First-principles data

We ran HSE06 on MnPt5 (space group Cmmm) (-1% biaxial strain in the (010) plane) and found that its electronic density of states near the Fermi level (within about 0.2 eV) is 0.457 states/eV per atom, its spin polarisation near the Fermi level is 14.60 %, its largest local magnetic moment (spin contribution) is 4.349 Bohr magnetons, its total energy per atom referenced to zero strain is 2.881 meV/atom and its half-trace of the in-plane stress tensor (compression negative) is -3.135 GPa.
We ran PET-OMat-S (machine-learned potential) on CaCu2 (space group Imma, orthorhombic) and found that its V/N is 19 Å³ per atom.
When cadmium hafnate (space group R-3, rhombohedral) (biaxial ε∥ = +1.6%, (10-10) plane) is calculated with r2SCAN, the computed min. direct gap is 3.572 eV.
We ran PBEsol on hexagonal actinium oxide (space group P-3m1, trigonal) (at 8 GPa) and found that its V/N is 17 Å³ per atom. As measured, Ac2O3 (P-3m1) at ambient pressure has a volume of 18.16 Å³/atom (diffraction).
When RbCrF6 (space group R-3, rhombohedral) is calculated with HSE06, the V/N is 16 Å³ per atom.
We ran mBJ on Mg3Zn4S5Se2 (space group R3m, rhombohedral) and found that its hole effective mass (harmonic mean over directions) is 0.899 mₑ.
We ran PET-OMAD-S (machine-learned potential) on GeSiO4 (space group P2/c) and found that its bulk modulus K is 267 GPa.
When LiSrCuF6 (space group P312) is calculated with mBEEF, the formation energy is -2.9 eV/atom.
When 1T-PdSe2 (space group P-3m1) (at 20 GPa) is calculated with r2SCAN (remark: without LO-TO splitting), the highest-frequency Γ mode without LO–TO splitting is 261 cm-1. As measured, PdSe2 (orthorhombic puckered pentagonal layered, Pbca) at ambient pressure has a highest zone-centre phonon of 271.5 cm⁻¹ (300 K, Raman).
We ran r2SCAN on Ga3AlPSb3 (space group Cm) (+1% biaxial strain in the (010) plane) and found that its total energy per atom referenced to zero strain is 2.172 meV/atom and its half-trace of the in-plane stress tensor (compression negative) is 1.294 GPa.
We ran vdW-DF3-opt2 on Y2SSeH2 (space group P-3m1, trigonal) and found that its C13 is 41.93 GPa, its C33 is 176.0 GPa, its C44 is 72.91 GPa, its Hill-averaged Poisson ratio is 0.189, its polycrystalline longitudinal sound velocity is 6.020 km s⁻¹ and its vt (polycrystal) is 3.728 km s⁻¹.
We ran PBEsol on SnSi3 (space group P-4m2, tetragonal) (at 1 GPa) and found that its V/N is 23 Å³ per atom.
We ran AM05 on RbCd4P2As (space group P4/mmm, tetragonal) and found that its formation energy is -0.2 eV/atom.
We ran B1WC on BeTe (space group P-3m1) and found that its computed min. direct gap is 3.595 eV. Experimentally, BeTe (F-43m) has a smallest direct gap of 4.1 eV (298 K).
When Ti4VPd3 (space group P4/mmm, tetragonal) is calculated with r²SCAN+SOC, the electronic density of states near the Fermi level (within about 0.2 eV) is 1.122 states/eV per atom.
When Ca2AgCuAs2 (space group P-6m2, hexagonal) (at the lattice parameters of Sr2AgCuAs2) is calculated with MS1, the electronic density of states near the Fermi level (within about 0.2 eV) is 0.109 states/eV per atom.
We ran HSE06 on AgTlInAlF6 (space group F-43m) and found that its frequency of the highest optical mode at Γ in the computed cell is 544.3 cm-1.
When Ga2SeTe2 (space group Imm2, orthorhombic) is calculated with r2SCAN, the formation energy is -0.5 eV/atom.
When Ni2CuAl3 (space group Cmmm) (at 20 GPa) is calculated with r2SCAN, the minimum optical phonon frequency ω_min at the Γ point (imaginary modes negative) is 106.0 cm-1.
We ran PET-OMat-S (machine-learned potential) on MnFe2Ni (space group I4/mmm, tetragonal) (remark: without LO-TO splitting) and found that its highest-frequency Γ mode without LO–TO splitting is 265 cm-1.
When Zr2PdGe (space group P4/mmm, tetragonal) is calculated with N12, the formation energy is -0.6 eV/atom.
We ran PBEsol on Mg4Pt3AuSb4 (space group P-43m, cubic) and found that its V/N is 21 Å³ per atom.
When pyrite FeS2 (space group Pa-3) (at 10 GPa) is calculated with LDA, the V/N is 12 Å³ per atom. Experimentally, FeS2 (Pa-3) at ambient pressure has a volume of 13.25 Å³/atom (diffraction).
We ran r2SCAN on GaAlO2 (space group R-3m, rhombohedral) (uniaxial [1-100] strain of +2.4%) (remark: without LO-TO splitting) and found that its highest-frequency Γ mode without LO–TO splitting is 717 cm-1.